First-principles data

Formula, Space group, Case, Method, Result, observed
ZnAl, R-3m, -, r2SCAN meta-GGA, bulk modulus 90 GPa, -
S4SiZn2, "I-42m, tetragonal", -, r2SCAN meta-GGA, magnetization M 0.0 Bohr magnetons per atom, -
Ba2H2MgSe2, "I4/mmm, tetragonal", -, HSE06 hybrid DFT, theoretical band gap Eg 3.1 eV, -
(041)-oriented Ba4InO surface, "Cmcm, orthorhombic", -, r2SCAN+rVV10, surface energy γ 0.5 J m-2, -
K2Mo3Te4, Pm-3m, -, r2SCAN meta-GGA, volume per atom 32 A^3/atom, -
CuSe, "Cmcm, orthorhombic", -, r2SCAN meta-GGA, volume per atom 20 A^3/atom, CuSe (P63/mmc): volume 19.31 Å³/atom (diffraction)
BeGeAs2, Pna21, -, HSE06 hybrid DFT, theoretical band gap Eg 1.1 eV, -
CMoTa, "P4/nmm, tetragonal", -, r2SCAN meta-GGA, mass per unit volume 12.44 g/cm^3; formation energy ΔEcp relative to the most competing phases 3 meV atom⁻¹; E_coh 7.53 eV per atom; DOS at the Fermi level 0.56 per eV per atom, -
BaC9Ta10, "P4/mmm, tetragonal", -, r2SCAN meta-GGA, bulk modulus 149 GPa, -
GeNiO4, "Pnma, orthorhombic", -, r2SCAN+rVV10, mass per unit volume 5.89 g/cm^3; formation energy ΔEcp relative to the most competing phases 36 meV atom⁻¹; E_coh 4.78 eV per atom, -
Ca8PbCu7F32, Cmmm, -, DFT (PBEsol), bulk modulus 73 GPa, -
As2Hf3SbSi3, "C2/m, monoclinic", -, r2SCAN meta-GGA, mass per unit volume 8.92 g/cm^3; formation energy ΔEcp relative to the most competing phases 48 meV atom⁻¹; E_coh 5.25 eV per atom; DOS at the Fermi level 0.27 per eV per atom, -
(101)-oriented IrOs surface, "P4/mmm, tetragonal", slab: large, r2SCAN meta-GGA, r2SCAN-calculated nitrogen adsorption energy ΔE_N -1.11 eV; r2SCAN-calculated oxygen adsorption energy ΔE_O -0.17 eV; difference in adsorption energies (N minus O) at the r²SCAN level -0.94 eV, -
(211)-oriented Bi3Pd surface, "Im-3, cubic", -, r2SCAN meta-GGA, surface energy γ 0.5 J m-2, -
Ho2Pt, "I4/mcm, tetragonal", -, r2SCAN meta-GGA, formation energy -1.0 eV per atom, -
K2PdS12Si5, "P4/nbm, tetragonal", -, r2SCAN meta-GGA, shear modulus of elasticity 7 GPa; Young's modulus (Y) 18 GPa, -
Re2SSe3, "P-1, triclinic", -, HSE06 hybrid DFT, formation energy -0.6 eV per atom, -
CsSe6Sn3, "P-31m, trigonal", -, r2SCAN+rVV10, average surface energy γ_avg of the Wulff particle 0.28 J m-2; degree of flatness of the equilibrium particle shape 1.43; degree of elongation of the equilibrium particle shape 1; equilibrium morphology sphericity 0.92; E_f of a 5 nm nanoparticle -0.556 eV per atom, -
Ba2BiO6V, "Cmc21, orthorhombic", -, r2SCAN meta-GGA, magnetization M 0.0 Bohr magnetons per atom, -
BiNb5O15, "P-1, triclinic", -, r2SCAN meta-GGA, mass per unit volume 5.87 g/cm^3; formation energy ΔEcp relative to the most competing phases 56 meV atom⁻¹; E_coh 6.20 eV per atom, -
Pt4Tc, "I4/m, tetragonal", -, r2SCAN meta-GGA, formation energy -0.1 eV per atom, -
AlLaO5Sr2, "Fmmm, orthorhombic", -, HSE06 hybrid DFT, volume per atom 14 A^3/atom, -
As16Ga15Gd, "I-43m, cubic", -, HSEsol, magnetization M 0.2 Bohr magnetons per atom, -
CaGaNi4, "Cmmm, orthorhombic", -, r2SCAN meta-GGA, bulk modulus 135 GPa, -
Pt2TiO6, P42/mnm, -, r2SCAN meta-GGA, shear modulus of elasticity 84 GPa; Young's modulus (Y) 228 GPa, -
Se2Si, "I-42d, tetragonal", -, HSE06 hybrid DFT, theoretical band gap Eg 3.8 eV, Se2Si (phase not stated): band gap 2.4 eV
Cu2HgSeSnTe3, "Cm, monoclinic", -, r2SCAN+rVV10, mass per unit volume 6.66 g/cm^3; formation energy ΔEcp relative to the most competing phases 16 meV atom⁻¹; E_coh 3.03 eV per atom; DOS at the Fermi level 0.03 per eV per atom, -
PtSbSe2S2, P3m1, -, r2SCAN+rVV10, magnetization M 0.0 Bohr magnetons per atom, -
ZnGa3As3Te, R3m, -, HSE06 hybrid DFT, theoretical Eg^dir 1.15 eV; theoretical band gap including spin-orbit coupling 0.98 eV, -
K2Li3MnO4, "I41/acd, tetragonal", -, r2SCANh, theoretical Eg^dir 2.63 eV; mass per unit volume 2.72 g/cm^3; formation energy ΔEcp relative to the most competing phases 21 meV atom⁻¹, -
LiO3V, "P21/c, monoclinic", -, r2SCAN+U, formation energy -2.4 eV per atom, -
AlGe2MgRb2, "P-4m2, tetragonal", -, r2SCAN meta-GGA, mass per unit volume 3.51 g/cm^3; formation energy ΔEcp relative to the most competing phases 42 meV atom⁻¹; E_coh 2.64 eV per atom; DOS at the Fermi level 0.46 per eV per atom, -